Computed values

According to DFT-PBEsol, Ca2HfMnBi4 [P-4m2] (-0.75% biaxial strain in the (001) plane) has a magnetic moment of 0.35 μB per atom.
At the DFT (LDA) level, AlBNP [P-6m2, hexagonal] (ε_[11-20] = -1%, uniaxial) (remark: doubtful: the gap is so narrow that the bands may be crossed or inverted) shows a theoretical electronic band gap of 0.07 eV.
At the DFT-r2SCAN level, Sc2GaBiO6 [Cm, monoclinic] (remark: doubtful) shows a hole effective mass (harmonic mean over directions) of 1.646 m_0.
According to SevenNet-l3i5 (machine-learned potential), IrCu2Al [Cmmm, orthorhombic] (remark: without LO-TO splitting) has a highest phonon wavenumber at q = 0 (without LO–TO splitting) of 369 1/cm.
According to CHGNet 0.3.0 (machine-learned potential), IrCu2 [P-3m1, trigonal] ((0001) biaxial strain, ε = -1.5%) has a lowest zone-centre optic mode frequency (negative when imaginary) of 71.44 1/cm.
At the DFT-PBEsol level, CoRhAl [P3m1, trigonal] shows a formation energy from the elements of -0.24 eV atom⁻¹.
According to HSE06@PBE, alpha-MoO3 [Pnma] has a theoretical minimum direct energy gap of 4.268 eV. When MoO3 (orthorhombic alpha-MoO3, Pnma) is measured, the smallest direct gap is 3.2 eV (nanostructure, diffuse reflectance spectroscopy).
At the WC level, hcp Cd [P63/mmc, hexagonal] (under 4 GPa pressure) shows a resistivity–mean free path product in the basal plane of 12.65 10⁻¹⁶ Ω m² and a (ρλ)_c of 10.04 10⁻¹⁶ Ω m².